1. hexagonal WN (P-6m2), (10-10) biaxial strain, ε = -1%: DFT-PBEsol electronic DOS in a window of about ±0.2 eV centered on the Fermi energy 0.480 states/eV per atom, Fermi velocity averaged over the Fermi surface 7.453 10⁵ m/s, ΔE vs. the undeformed cell 5.389 meV per atom, mean in-plane stress σ_∥ (positive = tensile) -8.811 GPa
2. TiHf2Se6 (R-3), (0001) biaxial strain, ε = +1.5%: HSE06+D3(BJ) theoretical energy gap 0.5 eV
3. PtCaSiGe2 (I4mm), +2.4% (110) biaxial strain, out-of-plane dimension fixed: PET-OMat-S (machine-learned potential) minimum optical phonon frequency ω_min at the Γ point (imaginary modes negative) 85.16 cm-1
4. PtNb2 (I4/mcm): HSE12 minimum optical phonon frequency ω_min at the Γ point (imaginary modes negative) 103.2 cm-1
5. AlInNi2Pt2Ti2 (P-4m2), ε_[001] = -1%, uniaxial: OFR2 cell volume per atom 14 Å³ per atom
6. Li3HF2 (Immm): EV93 m_e* 0.89 m₀
7. RuVNb4 (P4/mmm): optPBE-vdW theoretical energy gap 0.0 eV
8. AlPt2Mo (P4/mmm): DFT (LDA) electronic DOS in a window of about ±0.2 eV centered on the Fermi energy 0.738 states/eV per atom, Fermi velocity averaged over the Fermi surface 4.258 10⁵ m/s
9. Ir2HfSc (Fm-3m): SOGGA11 cell volume per atom 17 Å³ per atom
10. AuAlS2 (R-3m): rev-vdW-DF2 K_0 82 GPa
11. V3WC4 (Amm2), in the WSi3C4 lattice: DFT-r2SCAN (remark: without LO-TO splitting) highest Γ-point phonon frequency 752 cm-1
12. SrPtO3 (Cmcm): GAM K_0 130 GPa
13. CsGeSbI6 (P312): SevenNet-0 (machine-learned potential) formation energy from the elements -0.8 eV/atom
14. ReNb2ZrS8 (P3m1), (0001) biaxial strain, ε = -1.6%: HSE06+D3(BJ) (remark: doubtful) near-E_F spin polarization -30.94 %, ΔE vs. the undeformed cell 7.664 meV per atom, mean in-plane stress σ_∥ (positive = tensile) -4.330 GPa
15. Co3Sc2LuC6 (C2): MACE-MPA-0 (machine-learned potential) shear sound speed (polycrystalline) 3.928 km/s, θ_D from the mean sound velocity 587.1 K
16. CuPdNi2Ge2 (P4mm): DFT-r2SCAN formation energy from the elements -0.2 eV/atom
17. Nb2GaC MAX phase (P63/mmc), +2.4% biaxial strain in the (10-10) plane: DFT-r2SCAN (remark: without LO-TO splitting) highest Γ-point phonon frequency 640 cm-1
18. GaRuSc (Cmcm): r2SCAN+SOC electronic DOS in a window of about ±0.2 eV centered on the Fermi energy 0.310 states/eV per atom
19. CrMoB2 (Amm2): DFT-PBEsol minimum optical phonon frequency ω_min at the Γ point (imaginary modes negative) 243.5 cm-1
20. InBiSb2S6 (Cm): RS-DDH+SOC theoretical energy gap 1.1 eV
21. ZnO (P4_2/mmc): DFT-r2SCAN minimum optical phonon frequency ω_min at the Γ point (imaginary modes negative) -34.20 cm-1
22. Ta2O5 (Pmmn), under an applied pressure of 20 GPa: BEEF-vdW cell volume per atom 13 Å³ per atom [lab value: Ta2O5 (Pmmm) at ambient pressure: volume 12.73 Å³/atom (diffraction)]
23. Rb2P3N3 (Fmmm): OFR2 (remark: doubtful: the cell and its end members may not have kept one structure) enthalpy of mixing ΔH_mix from the I4/mcm end members RbN3 and RbP3 113.6 meV per atom
24. body-centered cubic K, (001) biaxial strain, ε = +2%: DFT-r2SCAN e-ph resistivity at 300 K (I ∥ ab) 3.916 μΩ-cm, c-axis resistivity due to electron-phonon scattering at 300 K 3.811 μΩ-cm, electron-phonon coupling constant λ 0.115, mean free path l_e of conduction electrons at 300 K 59.74 nm [lab value: unstrained K (Im-3m): resistivity 7.14 μΩ cm (printed as conductivity), electron–phonon coupling constant 0.11 (point-contact (transport-like) lambda, free-electron model, point-contact spectroscopy); unstrained K (bcc, Im-3m): resistivity 7.19 μΩ cm (295 K)]